Computed values

Sr2Pt4Si3 (C2), neutral Pt on the Si site (4-fold site), supercell size: 36 atoms / SCAN+rVV10 (remark: doubtful: the cells may differ in a second way, such as a distortion that only some of them made, so their differences needn't come from the stated change) / density of states within about 0.4 eV of the Fermi level 0.424 states/eV per atom
KNaPH (P3m1), Ba substituting for K, 1 in 18 / M08-SO (remark: doubtful) / net spin moment of the cell 1 μB
BaPd2Ge (P63/mmc), (11-20) surface, 10.9 Å film / hybrid DFT (HSE06) / calculated band gap 0.00 eV
Sr2Cu3Al6, (10-10)-oriented film, roughly 13 angstroms thick, using the ordered phase's crystallographic axes, outermost copper atoms replaced by nickel / MGGAC / calculated band gap 0.00 eV
tetragonal strontium hafnium oxide (I4/mcm), Y substitutional on Hf, site fraction 1/6 / DFT (PBEsol) (remark: doubtful: the cell's symmetry or starting geometry may have kept it from a lower structure) / largest spin moment on one atom 0.235 μB
SrPdAgSi2 (I-4m2), La substitutional on Sr, site fraction 1/5 / DFT (r2SCAN) / substitution energy -1.00 eV
Pd3NiSb8 (R-3), (0001) face, thickness t = 7.4 Å / DFT (LDA) / density of states within about 0.2 eV of the Fermi level 0.696 states/eV per atom
Sr2Cu3ZnSn4 (P-4m2), neutral Sn vacancy (site 1 of 3), 30-atom cell / hybrid DFT (HSE06) / density of states within about 0.4 eV of the Fermi level 0.311 states/eV per atom
Bi2OS2 (P4/nmm), Sb substitutional on Bi (4-fold site), 25% Sb doping / DD-RSH-CAM (remark: doubtful) / calculated widest gap near the Fermi level 1.004 eV / calculated gap between filled and empty levels 1.004 eV; vs measured: undoped Bi2OS2 (tetragonal layered, CeOBiS2 type, P4/nmm): band gap = 0.99 eV (powder, diffuse reflectance)
TaW3Mo4 (Immm), (010) face, thickness t = 11.2 Å / DFT (r2SCAN) / mean distance to the nearest neighbour 2.693 Å / distance between the film's outermost nuclei 9.029 Å / shortest distance between two atoms 2.663 Å
Ba3CaIr2O9 (P-3m1), neutral interstitial N atom, supercell size: 30 atoms / DFT (PBEsol) / density of states within about 0.4 eV of the Fermi level 0.467 states/eV per atom / spin polarisation near the Fermi level -2.86 % / net spin moment of the cell 5.037 μB / largest spin moment on one atom 0.776 μB
CaPdAuAg (I-4m2) / DFT (PBEsol) / density of states within about 0.4 eV of the Fermi level 0.270 states/eV per atom
IrPt2S6 (C2/m) / HSE06+D3(BJ) / density of states within about 0.4 eV of the Fermi level 0.306 states/eV per atom
Ni2Ag2Cu2Al9 (P3m1), neutral Al vacancy (site 6 of 9), 45-atom cell / DFT (r2SCAN) / density of states within about 0.4 eV of the Fermi level 0.202 states/eV per atom
Ta2Co (I4/mcm), Mg substitutional on Co, site fraction 1/8 / OFR2 / density of states within about 0.4 eV of the Fermi level 0.966 states/eV per atom
HfCuGe2 (P4/nmm), (101) surface, 6.9 Å film / hybrid DFT (HSE06) / calculated band gap 0.00 eV; vs measured: bulk HfCuGe2 (P4/nmm): band gap = 0 eV (a metal, no gap)